We ran LDA on Hf$_3$PoTeTi (P4mm) and found that its volume is 22.8 Å³/atom.
We ran HSE06 on GeNiP$_4$Si$_2$ (I$\bar{4}$) and found that its volume is 17.7 Å³/atom.
When BeSe$_2$Zn (Pmn2$_1$) is calculated with HSEsol, the volume is 19.4 Å³/atom.
We ran r2SCAN+rVV10 on BaMgTe$_2$ (Pnma) and found that its volume is 36.3 Å³/atom.
We ran PBEsol on GaMg$_4$P$_6$Rh$_6$ (Im$\bar{3}$m) and found that its volume is 14.7 Å³/atom.
We ran r²SCAN on BaGe$_3$O$_9$Sr$_2$ (P$\bar{1}$) and found that its volume is 15.5 Å³/atom.
When C$_3$MoTa$_2$ (I4/mmm) is calculated with r²SCAN, the volume is 10.9 Å³/atom.
When Bi$_2$N$_5$Na$_2$Zr$_{10}$ (I$\bar{4}$m2) is calculated with r²SCAN, the volume is 19.3 Å³/atom.
When NiPt$_3$Zn$_4$ (P2/m) is calculated with r²SCAN, the volume is 13.6 Å³/atom.
We ran r2SCAN+rVV10 on Ag$_2$BaSe$_4$Si (Ama2) and found that its volume is 26.6 Å³/atom.
We ran r²SCAN on Al$_8$Mn$_5$ (I4/m) and found that its volume is 14.0 Å³/atom.
When CoPrSi (P4/nmm) is calculated with r²SCAN, the volume is 19.5 Å³/atom.
When alpha-PbO2-type O$_2$Ti is calculated with r2SCAN+U+rVV10, the volume is 10.2 Å³/atom. Experimentally, O2Ti (P42/mnm) has a volume of 10.38 Å³/atom (diffraction).
When HfN$_4$Sc$_3$ (Pm$\bar{3}$m) is calculated with r²SCAN, the volume is 11.4 Å³/atom.
When InLiMg$_4$O$_6$ (Cmmm) is calculated with r2SCAN+rVV10, the volume is 9.7 Å³/atom.
We ran r2SCAN+U on Co$_7$Mo$_8$O$_{48}$PdSr$_{16}$ (P1) and found that its volume is 12.4 Å³/atom.
We ran r²SCAN on CrSi (P4/nmm) and found that its volume is 11.6 Å³/atom. Experimentally, CrSi (P213) has a volume of 12.33 Å³/atom (diffraction).
When Mn2Fe2Rh5Hg3 (Pmm2) is calculated with r²SCAN, the volume is 16.1 Å³/atom.
When Cr$_2$N$_7$V$_4$ (P$\bar{6}$m2) is calculated with r²SCAN, the volume is 8.3 Å³/atom.
We ran r2SCAN+D4 on Sb (P$\bar{3}$m1) and found that its volume is 34.9 Å³/atom. Measurements on Sb (R-3m) find a volume of 30.14 Å³/atom (diffraction).
We ran r²SCAN on ClScSi$_3$Zr (Cmcm) and found that its volume is 17.9 Å³/atom.
When LaWN2 (Pnma) is calculated with r²SCAN, the volume is 13.8 Å³/atom.
We ran r2SCAN+rVV10 on As$_3$Os$_2$Se (C2/m) and found that its volume is 17.4 Å³/atom.
We ran r²SCAN on Li$_4$O$_3$Zr$_4$ (R$\bar{3}$m) and found that its volume is 13.0 Å³/atom.
When Li4Sn (I4/m) is calculated with LDA, the volume is 16.8 Å³/atom.
We ran r2SCANh on Sr5Ir2O9 (P321) and found that its volume is 14.3 Å³/atom.
We ran revTPSS on Cu$_2$I$_5$Ru (Cm) and found that its volume is 29.1 Å³/atom.
When CoNiSi2 (Pmn21) is calculated with r²SCAN, the volume is 11.7 Å³/atom.
When Au$_2$BaSe$_4$Sn (I222) is calculated with r²SCAN, the volume is 29.8 Å³/atom.
We ran r²SCAN on LuAl(BO3)2 (R-3) and found that its volume is 9.5 Å³/atom.
We ran r2SCAN+rVV10 on Sn2GeO6 (P42/mnm) and found that its volume is 11.1 Å³/atom.
When Ca$_4$Sb$_3$Y (P$\bar{3}$1m) is calculated with r²SCAN, the volume is 30.4 Å³/atom.